1. AlNbPd₂ [No. 123], at 4 GPa: HSE06 volume per atom 14.7 A^3/atom
2. C15 Cr₂Ti, uniaxial [111] strain of +1%, laterally clamped: r2SCAN lowest q = 0 optical phonon frequency ν_opt (minus sign if imaginary) 232.0 cm⁻¹
3. HfMgPtZn [No. 216], -1.5% equibiaxial strain in (001): optB86b-vdW N(E) within ~0.2 eV of EF 0.450 states/eV per atom, Fermi-surface average of vF 4.250 10⁵ m/s, energy relative to the unstrained structure 2.134 meV per atom, direction-averaged in-plane stress σip (positive for tension) -1.432 GPa
4. Cl₆PdTl₂ [No. 225]: BLYP volume per atom 30.2 A^3/atom
5. Hg₄S₂SeTe [No. 6]: BEEF-vdW volume per atom 31.4 A^3/atom
6. HgZn2In2O6 [R3m]: HSE06 formation energy -1.24 eV per atom
7. Nb₄Pd [No. 69]: PET-OMAD-S (machine-learned potential) (remark: without LO-TO splitting) highest Γ-point phonon frequency 205 cm⁻¹
8. FeIn [Pm-3m]: SCAN volume per atom 16.0 A^3/atom
9. Cs2AuAs [Cmcm], at 4 GPa: PBEsol+D3+SOC calculated minimum vertical band gap 0.623 eV
10. MoTe₆V₂ [No. 12], uniaxially strained by -2.25% along [010]: r²SCAN+D3(BJ) N(E) within ~0.2 eV of EF 0.386 states/eV per atom, energy relative to the unstrained structure 4.586 meV per atom, axial stress under uniaxial loading (tensile positive) -2.483 GPa
11. NiSc₂Zn [No. 65]: r2SCAN volume per atom 17.0 A^3/atom
12. Be2Zn3S4Se [I-4m2]: AM05 formation energy -0.78 eV per atom
13. PbSeSn₄Te₄ [No. 107]: PET-OMat-S (machine-learned potential) volume per atom 32.8 A^3/atom
14. Lu2C3N6 [C2/m]: PBEsol volume per atom 11.8 A^3/atom; vs lab value: Lu2C3N6 (R32): volume 15.16 Å³/atom (293 K, diffraction)
15. VW2B2 [P4/mbm]: PBEsol elastic stiffness constant C33 596.8 GPa, elastic stiffness constant C44 249.7 GPa, VRH Poisson's ratio 0.228, longitudinal sound velocity vl (polycrystalline) 6.797 km/s, aggregate shear-wave velocity VS 4.035 km/s, elastic Debye temperature θD 603.8 K
16. Co₉MoV₂ [No. 164]: PBEsol+SOC N(E) within ~0.4 eV of EF 0.985 states/eV per atom